First-principles data

compound	symmetry	system	experimental value	method	remark	result
LiIn	Pm-3m	-	-	CHGNet 0.3.0 (machine-learned potential)	-	elastic stiffness coefficient c11 14.75 GPa; elastic stiffness coefficient c12 31.31 GPa; elastic stiffness coefficient c44 7.05 GPa
BaPbSn₂O₆	Pmm2, #25	-	-	MS2	doubtful	harmonic mean of the directional hole effective masses 1.240 m_e
AuPd₃	Pm3̄m, #221	on the lattice of AuCu3	-	r²SCAN	-	lowest ω_opt(Γ) (< 0 if imaginary) 179.6 cm⁻¹
Y₆ScInN₈	P2/m, #10	+1% biaxial strain in the (001) plane, other dimensions held	-	GGA-PBE	-	calculated electronic band gap 0.53 eV
monoclinic potassium hexachlorostannate	-	+0.8% biaxial strain in the (010) plane	unstrained K2SnCl6 (P4/mnc): volume = 27.61 Å³/atom (diffraction)	PET-OMat-S (machine-learned potential)	-	volume per atom 31.5 Å³ per atom
CuCd₂Zn₃O₆	P3m1, #156	-	-	PET-OMat-S (machine-learned potential)	-	lowest ω_opt(Γ) (< 0 if imaginary) 34.64 cm⁻¹
Mn₂STe	R3̄m, #166	-	-	GGA-PBE	doubtful: it includes the strain energy of another functional's geometry	formation energy from the elements -0.22 eV atom⁻¹
Ge9Si	I-4m2	+3.38% shear strain between [001] and [110]	-	Tersoff (force field)	-	total energy per atom referenced to zero strain 5.355 meV/atom; shear component of the stress tensor 2.269 GPa
GeSiO4	Cmmm	+1% uniaxial strain along [100]	-	rigid-ion Morse (force field)	-	total energy per atom referenced to zero strain 0.944 meV/atom; uniaxial normal stress (compression negative) 3.333 GPa
W₂Mo₂S₇Se	Pm, #6	-0.8% biaxial strain in the (001) plane	-	GFN1-xTB (tight binding)	doubtful: it relaxed to a cell whose proportions differ from the given one's by over 8%	volume per atom 17.3 Å³ per atom
Ru2GeSi	Pmn21	-	-	MACE-MPA-0 (machine-learned potential)	without LO-TO splitting	ω_max(Γ) 357 cm⁻¹
Pb2HfTiO6	Imm2	-	-	LAK	-	volume per atom 13.6 Å³ per atom
Ta₂Nb₄CN₂	C2, #5	+1% uniaxial strain along [001], other dimensions held	-	GGA-PBE	-	D(E) averaged from about 0.2 eV below to about 0.2 eV above EF 0.337 states/eV per atom; total energy per atom referenced to zero strain 1.760 meV/atom; uniaxial normal stress (compression negative) 4.380 GPa
TiMo	Cmmm, #65	+0.5% uniaxial strain along [010]	-	SCAN	-	D(E) averaged from about 0.2 eV below to about 0.2 eV above EF 1.136 states/eV per atom; average vF 4.509 10⁵ m/s
RuMoN₂	R3̄m, #166	at 8 GPa	-	r²SCAN	-	D(E) averaged from about 0.2 eV below to about 0.2 eV above EF 0.701 states/eV per atom; average vF 4.564 10⁵ m/s
In₃Ga₂AsSb₄	R3m, #160	-	-	GGA-PBEsol	doubtful	D(E) averaged from about 0.2 eV below to about 0.2 eV above EF 0.070 states/eV per atom